Au2SiS3 in #9
functional: PET-OMat-S (machine-learned potential)
shear modulus (Hill average): 12.38 GPa
Young's modulus (Hill average): 29.43 GPa
Poisson's ratio (Hill average): 0.189
longitudinal speed of sound in a polycrystal: 2.486 km/s
transverse speed of sound in a polycrystal: 1.540 km/s
elastic Debye temperature: 167.5 K

PdAg3Sn4 in #10
functional: PET-OMAD-S (machine-learned potential)
shear modulus (Hill average): 16.00 GPa
Young's modulus (Hill average): 44.79 GPa
Poisson's ratio (Hill average): 0.400
longitudinal speed of sound in a polycrystal: 3.333 km/s
transverse speed of sound in a polycrystal: 1.360 km/s
elastic Debye temperature: 164.3 K

CrNbO4 in Pmn21
functional: PET-OMat-S (machine-learned potential)
shear modulus (Hill average): 55.81 GPa
Young's modulus (Hill average): 139.2 GPa
observed: CrNbO4 (alloy, P42/mnm): shear modulus 100 GPa, Young's modulus 253 GPa

ordered Mg0.5Hg0.5S in #160
functional: SevenNet-l3i5 (machine-learned potential)
shear modulus (Hill average): 15.26 GPa
Young's modulus (Hill average): 41.35 GPa
elastic constant C11: 74.11 GPa
elastic constant C12: 40.00 GPa
elastic constant C13: 32.02 GPa
elastic constant C33: 72.28 GPa

PbSiGe2 in #156
functional: PET-MAD-S 1.6 (machine-learned potential)
shear modulus (Hill average): 27.93 GPa
Young's modulus (Hill average): 71.81 GPa
elastic constant C11: 93.84 GPa
elastic constant C12: 34.84 GPa
elastic constant C13: 34.29 GPa
elastic constant C33: 108.7 GPa

MgAg3 in #221, in the unit cell of MgPd3
functional: CHGNet 0.3.0 (machine-learned potential)
shear modulus (Hill average): 32.53 GPa
Young's modulus (Hill average): 91.14 GPa
elastic constant C11: 174.4 GPa
elastic constant C12: 142.4 GPa
elastic constant C44: 52.15 GPa
Poisson's ratio (Hill average): 0.401

Sr3HfVO7 in #107
functional: CHGNet 0.3.0 (machine-learned potential)
shear modulus (Hill average): 58.66 GPa
Young's modulus (Hill average): 152.3 GPa
elastic constant C11: 239.6 GPa
elastic constant C12: 64.51 GPa
elastic constant C13: 77.49 GPa
elastic constant C33: 217.0 GPa

Hf3CrC2N2 in #99
functional: MACE-MPA-0 (machine-learned potential)
shear modulus (Hill average): 142.6 GPa
Young's modulus (Hill average): 357.4 GPa
elastic constant C11: 451.6 GPa
elastic constant C12: 143.5 GPa
elastic constant C13: 123.9 GPa
elastic constant C33: 488.6 GPa